CHGNet 0.3.0 (machine-learned potential) predicts that tetragonal Ba2NiCrO6 (#123) (remark: doubtful: it relaxed to a cell whose proportions differ from the given one's by over 8%; without LO-TO splitting) has a highest-frequency Γ mode without LO–TO splitting of 540 cm⁻¹. Experiment gives Si0.5Ge0.5 (diamond-type random alloy, Fd-3m) a highest zone-centre phonon of 490 cm⁻¹ (film, 300 K, Raman scattering). LDA gives 2H-Si0.5Ge0.5 (biaxial ε∥ = +2.4%, (11-20) plane) (remark: without LO-TO splitting) a highest-frequency Γ mode without LO–TO splitting of 399 cm⁻¹. MACE-MPA-0 (machine-learned potential) predicts that CuFe2Co2Ni7 (P-4m2) (remark: without LO-TO splitting) has a highest-frequency Γ mode without LO–TO splitting of 259 cm⁻¹. Measurements on unstrained BaS (NaCl type, Fm-3m) find a zone-centre TO phonon of 158 cm⁻¹. AM05 gives cubic BaS (#225) (lattice fixed to that of PbS) (remark: without LO-TO splitting) a highest-frequency Γ mode without LO–TO splitting of 208 cm⁻¹. PET-OMAD-S (machine-learned potential) predicts that orthorhombic PTaO4 (#65) (+2% axial strain in the [010] direction) (remark: without LO-TO splitting) has a highest-frequency Γ mode without LO–TO splitting of 741 cm⁻¹. r2SCAN predicts that rhombohedral PbSnSe2 (#166) (remark: without LO-TO splitting) has a highest-frequency Γ mode without LO–TO splitting of 142 cm⁻¹. PET-OMat-S (machine-learned potential) gives monoclinic Au3In2Ag (#12) (remark: without LO-TO splitting) a highest-frequency Γ mode without LO–TO splitting of 144 cm⁻¹. PBE predicts that hexagonal ordered InGa0.5Al0.5O3 (#187) ((0001) in-plane biaxial strain of +2%, no out-of-plane cell relaxation) (remark: without LO-TO splitting) has a highest-frequency Γ mode without LO–TO splitting of 669 cm⁻¹. PBEsol predicts that Mg2CdZnO4 (P3m1) (+2.25% shear strain between [1-100] and [0001]) (remark: without LO-TO splitting) has a highest-frequency Γ mode without LO–TO splitting of 620 cm⁻¹. PBEsol predicts that tetragonal In2GaAs3 (#119) (biaxial ε∥ = +1.2%, (001) plane) (remark: without LO-TO splitting) has a highest-frequency Γ mode without LO–TO splitting of 235 cm⁻¹. In the lab, AlN (F-43m) shows a highest zone-centre phonon of 646 cm⁻¹ (film, infrared spectroscopic ellipsometry). PBEsol predicts that 2H-AlN (remark: without LO-TO splitting) has a highest-frequency Γ mode without LO–TO splitting of 718 cm⁻¹. PBEsol gives Tl2PbO3 (Cmcm) (remark: without LO-TO splitting) a highest-frequency Γ mode without LO–TO splitting of 528 cm⁻¹. PBE+D3(BJ) predicts that trigonal ordered Hf0.5Zr0.5S2 (#164) (-2.4% axial strain in the [1-100] direction) (remark: without LO-TO splitting) has a highest-frequency Γ mode without LO–TO splitting of 353 cm⁻¹. PET-MAD-S 1.6 (machine-learned potential) gives hexagonal ZrMoN2 (#187) (remark: without LO-TO splitting) a highest-frequency Γ mode without LO–TO splitting of 628 cm⁻¹. When unstrained ZrO2 (tetragonal, P42/nmc) is measured, the highest zone-centre phonon is 648 cm⁻¹ (powder, Raman spectroscopy). CHGNet 0.3.0 (machine-learned potential) gives ZrO2 (P42/nmc) (-1% uniaxial strain along [001]) (remark: without LO-TO splitting) a highest-frequency Γ mode without LO–TO splitting of 596 cm⁻¹. MACE-MPA-0 (machine-learned potential) gives rhombohedral RuNbN2 (#166) (remark: without LO-TO splitting) a highest-frequency Γ mode without LO–TO splitting of 371 cm⁻¹. optB88-vdW gives hexagonal CdSe (remark: without LO-TO splitting) a highest-frequency Γ mode without LO–TO splitting of 181 cm⁻¹. Experimentally, NaI (Fm-3m) has a highest zone-centre phonon of 115 cm⁻¹ (film, far-infrared transmission). LDA gives NaI (Fm-3m) (remark: without LO-TO splitting) a highest-frequency Γ mode without LO–TO splitting of 132 cm⁻¹. PBEsol predicts that rhombohedral TiCrCN (#160) (remark: not the ground state; without LO-TO splitting) has a highest-frequency Γ mode without LO–TO splitting of 695 cm⁻¹. r2SCAN gives cubic ordered Si0.125Ge0.875 (#215) (remark: without LO-TO splitting) a highest-frequency Γ mode without LO–TO splitting of 388 cm⁻¹. PET-MAD-S 1.6 (machine-learned potential) gives rhombohedral SrMgCl4 (#166) (remark: without LO-TO splitting) a highest-frequency Γ mode without LO–TO splitting of 298 cm⁻¹. MACE-MPA-0+D3(BJ) (machine-learned potential) gives orthorhombic AlPS4 (#23) ((001) in-plane biaxial strain of +2.4%, no out-of-plane cell relaxation) (remark: doubtful: it relaxed to a cell whose proportions differ from the given one's by over 8%; without LO-TO splitting) a highest-frequency Γ mode without LO–TO splitting of 560 cm⁻¹. MACE-MPA-0 (machine-learned potential) predicts that tetragonal La2BiAlO6 (#123) (remark: without LO-TO splitting) has a highest-frequency Γ mode without LO–TO splitting of 761 cm⁻¹. Experiment gives unstrained PbF2 (Fm-3m) a highest zone-centre phonon of 257 cm⁻¹ (300 K, Raman scattering). PBEsol predicts that fluorite-type PbF2 (biaxial ε∥ = +1.5%, (111) plane) (remark: without LO-TO splitting) has a highest-frequency Γ mode without LO–TO splitting of 248 cm⁻¹.